optB88-vdW predicts that Mg₄Pd₃In [No. 123] (remark: doubtful: it includes the strain energy of another functional's geometry) has a formation energy from the elements of -0.59 eV atom⁻¹.
HSE06 predicts that MoWRu₂Ni₄Si₁₀ [No. 5] has a computed bandgap of 0.00 eV.
AM05 predicts that Ca₂AgBiTe₄ [No. 10] (remark: doubtful) has a CBM effective mass of 0.18 m0.
r²SCAN gives Co3Fe5 [Pmm2] a D(E) averaged from about 0.2 eV below to about 0.2 eV above EF of 0.673 states/eV per atom, a spin polarization near the Fermi level of -61.95 % and a largest atomic spin magnetic moment of 2.911 Bohr magnetons.
rVV10 gives C₆H₄ClNO₂ [No. 2] (external pressure of 3 GPa) a hole effective mass mh* harmonically averaged over directions of 2.445 m0.
PBEsol gives MgCdZn₂Se₂S₂ [No. 8] a B0 of 60 GPa.
rev-vdW-DF2 gives CO₂ (carbon dioxide) [No. 62] (external pressure of 4 GPa) (remark: without LO-TO splitting) an ω_max(Γ) of 2350 cm⁻¹. Experimentally, CO2 (alpha-CO2 (cubic), Pa-3) has a highest zone-centre phonon of 2344 cm⁻¹ (film, 65 K, infrared transmission spectroscopy).
HSE06 gives Mg₂Ge₂P₃As [No. 6] (ε_[001] = -1%, uniaxial) a cell volume per atom of 22.8 Å³ per atom.
HSE06+D3 predicts that ZrS₃ (zirconium trisulfide) [No. 63] has a CBM effective mass of 0.69 m0.
r2SCAN+D3(BJ) gives PtNb2Se6 [C2/m] (at 3 GPa) a cell volume per atom of 20.6 Å³ per atom.
PET-OMAD-S (machine-learned potential) gives Zr₃AlSe [No. 63] (remark: without LO-TO splitting) an ω_max(Γ) of 352 cm⁻¹.
EV93 predicts that EuPd₃B [No. 221] has a D(E) averaged from about 0.2 eV below to about 0.2 eV above EF of 1.830 states/eV per atom, a spin polarization near the Fermi level of 58.94 % and a largest atomic spin magnetic moment of 6.483 Bohr magnetons.